DFT results

According to RPBE, La3CuGeSe7 in P63 has a lattice parameter along the a axis of 10.923 Å and a unit-cell parameter c of 6.309 Å. Experimentally, it has a = 10.725, c = 6.133 Å (diffraction).
At the HSE06 level, Sc5Pb3 in P63/mcm shows a lattice parameter along the a axis of 8.492 Å and a unit-cell parameter c of 6.188 Å. Experimentally, it has a = 8.467, c = 6.158 Å (diffraction).
At the r2SCAN level, Pb3BiV3O12 in Cc shows a lattice parameter along the a axis of 10.797 Å, a lattice parameter b of 15.262 Å and a unit-cell parameter c of 9.342 Å.
According to r2SCAN, AlB2-type TiB2 in P6/mmm has a lattice parameter along the a axis of 3.028 Å and a unit-cell parameter c of 3.228 Å. In experiments on it, a = 3.028, c = 3.228 Å.